Computed values

- CdGe$_{2}$O$_{5}$ [C2/c, No. 15]: HSE06+BSE refractive index at λ = 589 nm from the Bethe–Salpeter equation 1.985
- aluminum arsenate [Cmmm, No. 65]: HSE06+BSE refractive index at λ = 589 nm from the Bethe–Salpeter equation 1.954; vs measured: AlAsO4 (trigonal, P3121): refractive index = 1.596 (at 589.6 nm)
- chalcopyrite magnesium silicon nitride: G0W0+BSE refractive index at λ = 589 nm from the Bethe–Salpeter equation 2.140
- MgAl$_{2}$Se$_{4}$ [I$\bar{4}$2m, No. 121]: HSE06+BSE refractive index at λ = 589 nm from the Bethe–Salpeter equation 2.532
- boron nitride [F$\bar{4}$3m, No. 216]: HSE06+BSE refractive index at λ = 589 nm from the Bethe–Salpeter equation 2.239; vs measured: refractive index = 2.117 (zincblende, nominally at 540-590 nm)
- ScLu$_{2}$AlO$_{6}$ [C2/m, No. 12]: HSE06+BSE refractive index at λ = 589 nm from the Bethe–Salpeter equation 2.075
- ordered BeBr$_{1.5}$Cl$_{0.5}$ [P1, No. 1]: HSE06+BSE refractive index at λ = 589 nm from the Bethe–Salpeter equation 1.859
- AlB3N4 [P-43m], at 8 GPa: HSE06+BSE refractive index at λ = 589 nm from the Bethe–Salpeter equation 2.140
- GaAl2N3 [Imm2], at 20 GPa: HSE06+BSE refractive index at λ = 589 nm from the Bethe–Salpeter equation 2.235; vs measured: GaAl2N3 (alloy, P63mc): refractive index = 2.174 (film, in the basal plane, prism coupling at 632.8 nm)
- chalcopyrite beryllium silicon nitride, biaxial ε$_{∥}$ = -1.5%, (100) plane: HSE06+BSE refractive index at λ = 589 nm from the Bethe–Salpeter equation 2.171
- Ca$_{2}$MgS$_{3}$ [Immm, No. 71]: G0W0+BSE refractive index at λ = 589 nm from the Bethe–Salpeter equation 2.263
- K2NiF4-type dicalcium silicate [I4/mmm, No. 139], uniaxially strained by +2.4% along [110]: HSE06+BSE refractive index at λ = 589 nm from the Bethe–Salpeter equation 1.965; vs measured: unstrained Ca2SiO4 (β (larnite), P21/c): refractive index = 1.715 (at 589 nm)